Crystal  Space group  Case  Theory  Remark  Result  observed
AlB4N5  #160  -  GFN1-xTB (tight binding)  -  lowest optical phonon at the zone centre (negative if imaginary) 162.8 cm⁻¹  -
PdHf2  Fm-3m  -  r2SCAN meta-GGA  -  volume 22.0 Å³ per atom  PdHf2 (I4/mmm): volume 19.48 Å³/atom (diffraction)
FeNi  #221  -  PW91  -  density of states within about 0.2 eV of the Fermi level 1.554 states/eV per atom; mean Fermi velocity 2.737 10⁵ m/s; spin polarisation near the Fermi level -78.91 %; largest spin moment on one atom 2.804 μB  FeNi (alloy, Fm-3m): ordered moment 2.6 μB (for Fe, neutron diffuse scattering)
CuLaOSe  #129  uniaxial [100] strain of +1%  DFT-LDA  -  computed smallest direct gap 1.549 eV  unstrained CuLaOSe (P4/nmm): band gap 2.8 eV (powder, diffuse reflectance absorption edge)
AuNa3H4O4  #8  -  HSE06@PBE  -  computed band gap 1.33 eV  -
ordered PtSe1.75Te0.25  #8  -  DFT (PBEsol)  -  lattice constant a 9.802 Å; lattice constant b 7.594 Å; lattice constant c 8.183 Å; density 9.914 g/cm³; mean distance to the nearest neighbour 2.529 Å; β of the conventional cell 126.5 °  -
Sn3Ge2C  #44  -  PBE+SOC  doubtful: it includes the strain energy of another functional's geometry  formation energy 0.42 eV per atom  -
ordered Ge0.125Si0.875  #160  (0001)-plane biaxial strain: -1.6%  DFT (PBEsol)  -  strain normal to the (0001) plane 0.737 %  -
ordered CuAl0.5Ga0.5Se2  #164  -  SevenNet-0 (machine-learned potential)  -  bulk modulus 63 GPa  -
Cr2SbTe  #187  (0001)-plane biaxial strain: -2.4%  SevenNet-0 (machine-learned potential)  -  volume 21.4 Å³ per atom  -
anti-Ruddlesden–Popper Ba4As2O  -  biaxially strained by +2.4% in the (100) plane, cell otherwise fixed  PBEsol+D3  -  hole mass (harmonic mean over directions) 0.282 m_e; energy relative to the unstrained cell 12.18 meV/atom; mean in-plane stress, positive in tension 2.399 GPa  -
ordered HfGeSe0.5S0.5  #99  -  PET-OMAD-S (machine-learned potential)  -  formation energy -1.09 eV per atom  -
ordered CoGe0.4Si0.6  #12  (001)-plane biaxial strain: -1.5%  DFT (PBEsol)  -  longest distance from Ge to its first shell of neighbours 2.724 Å; strain normal to the (001) plane 2.270 %  -
SnCSi2O8  Cmmm  -  DFT (PBEsol)  doubtful: it includes the strain energy of another functional's geometry  formation energy -1.53 eV per atom  -
ordered Mg0.6Cd0.4O  #139  (100)-plane biaxial strain: +2.4%  DFT (PBEsol)  doubtful  hole mass (harmonic mean over directions) 0.660 m_e  -
Al2Ni7Ge2  #187  -  PET-OMat-S (machine-learned potential)  without LO-TO splitting  highest zone-center phonon frequency 390 cm⁻¹  -
cubic TiSrO3  #221  -  SevenNet-0 (machine-learned potential)  -  lowest optical phonon at the zone centre (negative if imaginary) -105.6 cm⁻¹  -
BaHfN2  R3m  -  HSE06@PBE  -  computed band gap 2.73 eV  BaHfN2 (P4/nmm): band gap 2.17 eV (polycrystal, optical absorption edge)
Cr2TiGe6  #21  (001)-plane biaxial strain: -4.5%  DFT (PBE)  -  computed band gap 0.00 eV  -
Mg2Pd2Y3Li  #166  lattice parameters set to LiY3Pd2Hg2 values  DFT (PBE)  -  computed band gap 0.00 eV  -
CdCaAsCl  #25  at a pressure of 1 GPa  DFT (PBE)  -  volume 25.1 Å³ per atom  -
PbAuYMg  #216  (001)-plane biaxial strain: +1%  SevenNet-0 (machine-learned potential)  -  volume 23.7 Å³ per atom  -
NbAs2  #12  starting from the C2 structure  BLYP  -  energy relative to the C2/m structure 0.00 meV/atom  -
PbGaCu6  #25  uniaxial [100] strain of -1%  DFT (PBEsol)  -  lattice constant a 4.170 Å; lattice constant b 5.634 Å; lattice constant c 4.621 Å; density 10.07 g/cm³; mean distance to the nearest neighbour 2.552 Å; shortest distance from Ga to its first shell of neighbours 2.569 Å  -